## chalcopyrite MgSiN2 (I-42d), -0.75% uniaxial strain along [110]
PET-MAD-S 1.6 (machine-learned potential) results
volume per atom: 11 Å3/atom

## CuMgPBr (R3m)
DFT (LDA) results
remark: doubtful: it includes the strain energy of another functional's geometry
enthalpy of formation: -0.6 eV per atom

## MnTiCa2O6 (P4/mmm), under an applied pressure of 4 GPa
SevenNet-l3i5 (machine-learned potential) results
remark: not the ground state
volume per atom: 11 Å3/atom

## titanium carbide (TiC) (P6_3/mmc)
DFT-PBEsol results
a-axis length: 3.583 Å
length of lattice vector c: 4.251 Å
mass density: 4.207 g/cm³
average distance from each atom to its closest neighbor: 2.069 Å
shortest center-to-vertex distance in the C coordination polyhedron: 2.069 Å
distance from C to its farthest first-shell neighbor: 2.126 Å
observed: a = 3.06 Å (hexagonal martensite, deformation-induced martensite); TiC (Fm-3m): density = 4.9 g/cm³ (fibre)

## Al3YN4 (C2/m)
DFT-PBE results
mass density: 4.487 g/cm³
average distance from each atom to its closest neighbor: 2.034 Å
a-axis length: 9.967 Å
b: 3.006 Å
length of lattice vector c: 5.627 Å
lattice parameter β (conventional cell): 97.39 deg

## Sb2OSe2 (P4/nmm), -2% strain applied along the [100] axis
PBE+D4 results
volume per atom: 22 Å3/atom

## Cu (Fm-3m)
DFT-PBEsol results
density of electronic states g(E) within roughly 0.2 eV on either side of the Fermi level: 0.299 states/eV per atom
mean magnitude of the group velocity on the Fermi surface: 10.92 10⁵ m/s
Voigt–Reuss–Hill shear modulus: 58.32 GPa
VRH Young's modulus: 156.5 GPa
elastic stiffness constant C11: 204.5 GPa
elastic stiffness constant C12: 145.1 GPa
observed: shear modulus = 46 GPa (99.90% pure), Young's modulus = 129.8 GPa (fcc), C11 = 169 GPa, C12 = 121.4 GPa (cubic, single crystal, 298 K)

## gadolinium orthogallate (GdGaO3) (R3c)
DFT-PBEsol results
enthalpy of formation: -2.8 eV per atom

## Mn2Ir3Pt3B2 (P4mm)
MACE-MPA-0 (machine-learned potential) results
remark: without LO-TO splitting
highest optical phonon frequency at Γ: 734 1/cm

## Ni3Pd3FeMn (P-4m2), biaxially strained by -1% in the (001) plane
DFT-PBEsol results
a-axis length: 3.642 Å
length of lattice vector c: 7.488 Å
mass density: 10.13 g/cm³
average distance from each atom to its closest neighbor: 2.542 Å
shortest center-to-vertex distance in the Mn coordination polyhedron: 2.575 Å
distance from Mn to its farthest first-shell neighbor: 2.702 Å

## Al3AsSb2 (Imm2), (001) plane strained biaxially by -3%, remaining dimensions unchanged
DFT-PBE results
remark: doubtful
ε(0): 12

## Nb2TaCN2 (Imm2), biaxially strained by -3% in the (001) plane
MACE-MPA-0 (machine-learned potential) results
energy relative to the unstrained structure: 30.87 meV per atom
average in-plane stress (σ_xx + σ_yy)/2 (tensile > 0): -15.64 GPa